Computed values

In experiments on PbB4O7 (Pmn21), a = 10.86, b = 4.463, c = 4.251 Å (293 K, diffraction, on the paper's own axes).
Task: estimate the optB86b-vdW result for lead tetraborate (PbB$_{4}$O$_{7}$) [#31].
Answer: unit cell dimension a 10.874 angstrom, cell length b 4.470 angstrom and unit-cell edge length c 4.263 angstrom

When YVO4 (I41/amd) is measured, the band gap is 3.7 eV (phosphor host, Eu activated).
Q: What does an optimally tuned hybrid with spin-orbit coupling give for zircon-type yttrium orthovanadate (geometry optimized with r2SCAN)?
A: The calculated E$_{g}$^dir is 5.17 eV.